Simulation summary

We ran PBE on Sr₂TiSnO₆ in Amm2 (remark: doubtful) and found that its conduction-band effective mass is 0.48 m₀.
We ran PBEsol on Na₂CaSe₂ in Ibam and found that its conduction-band effective mass is 0.27 m₀.
We ran PBE on InGaAl₅As₇ in Cm (uniaxially strained by -1% along [010]) and found that its conduction-band effective mass is 0.08 m₀.
We ran WC on CuSbOSe in R3m (remark: doubtful) and found that its conduction-band effective mass is 0.53 m₀.
When Sn3Ge4Se4Te3 in R3m is calculated with rev-vdW-DF2 (remark: doubtful: the gap is so narrow that the bands may be inverted), the conduction-band effective mass is 0.13 m₀.
When Bi₂OSBr₂ in P4̄m2 is calculated with rev-vdW-DF2, the conduction-band effective mass is 0.23 m₀.
We ran PBE+D3(BJ) on WMoS2Se2 in P-6m2 and found that its conduction-band effective mass is 0.63 m₀.
We ran PBE on cubic strontium titanium oxide and found that its conduction-band effective mass is 0.54 m₀. Measurements on it find an electron mass of 1.5 mₑ (a cyclotron mass, at a low temperature, by quantum oscillations, on electron-doped single crystals).
When CdZn₄S₅ in I4̄m2 is calculated with PBEsol, the conduction-band effective mass is 0.15 m₀.
We ran LDA on monoclinic zirconium oxide in P2₁/c and found that its conduction-band effective mass is 1.34 m₀.
We ran PBEsol on ZrSnSSe₃ in P3m1 and found that its conduction-band effective mass is 0.41 m₀.
When MgZn₃O₄ in P3m1 ((0001)-plane biaxial strain: +3%, cell clamped out of plane) is calculated with PBE+D4, the conduction-band effective mass is 0.18 m₀.
When ScGa₂AlO₆ in Cm (biaxially strained by -1.5% in the (100) plane) is calculated with PBE, the conduction-band effective mass is 0.34 m₀.
We ran SCAN on magnesium metatitanate in P4mm (10 GPa) (remark: doubtful) and found that its conduction-band effective mass is 0.84 m₀.
When InGaAlN3 in P3m1 is calculated with PBE, the conduction-band effective mass is 0.15 m₀.
When LaZnPO in P4/nmm is calculated with PBE, the conduction-band effective mass is 0.26 m₀.
When Y₂CdP₂Br₂ in R3m is calculated with TPSS, the conduction-band effective mass is 0.23 m₀.
When ScIn2AlO6 in R3 (-1% uniaxial strain along [0001]) is calculated with PBEsol, the conduction-band effective mass is 0.33 m₀.
When Ti₃SnO₈ in R3̄ is calculated with PW91, the conduction-band effective mass is 1.53 m₀.
When InGa₂AlO₆ in R3 (biaxially strained by +0.5% in the (0001) plane) is calculated with PBE, the conduction-band effective mass is 0.23 m₀.
When B2Te5 in I4/m is calculated with PBEsol, the conduction-band effective mass is 0.31 m₀.
When Zn2SSe in R3m (at 2 GPa) is calculated with PBE+D3, the conduction-band effective mass is 0.15 m₀.
We ran mBJ on Sc₂GaAlO₆ in Cm (remark: doubtful) and found that its conduction-band effective mass is 1.19 m₀.
We ran PBEsol on Zn₃HgSe₄ in Pm (biaxially strained by -1% in the (010) plane) and found that its conduction-band effective mass is 0.06 m₀.
When silicon dioxide in C2 (biaxially strained by -1.5% in the (001) plane) is calculated with PBE, the conduction-band effective mass is 0.58 m₀. In the lab, SiO2 (amorphous) shows an electron mass of 0.5 m_e (film, tunnelling effective mass, thermally grown thin oxide, Fowler-Nordheim tunnelling).
We ran PBE on Mg3Zn2O5 in C2/m (+0.8% biaxial strain in the (001) plane) and found that its conduction-band effective mass is 0.27 m₀.
We ran LDA on InAlS3 in Cm (-2% uniaxial strain along [010]) and found that its conduction-band effective mass is 0.39 m₀.
When Cs₂ClBr in C2/m (biaxially strained by +0.8% in the (001) plane) is calculated with PBE, the conduction-band effective mass is 0.41 m₀.
We ran SCAN on K₃Cl₂Br in P3̄m1 and found that its conduction-band effective mass is 0.39 m₀.
When Ga3PAs2 in Cm (+1.2% uniaxial strain along [001]) is calculated with GLLB-SC, the conduction-band effective mass is 0.06 m₀.
We ran PBE on Sc3InN4 in P-43m (+1% biaxial strain in the (111) plane) and found that its conduction-band effective mass is 0.32 m₀.
We ran GFN1-xTB (tight binding) on WMo₃S₈ in Pmm2 (biaxially strained by +2% in the (010) plane) (remark: doubtful: it relaxed to a cell whose proportions differ from the given one's by over 8%) and found that its conduction-band effective mass is 0.78 m₀.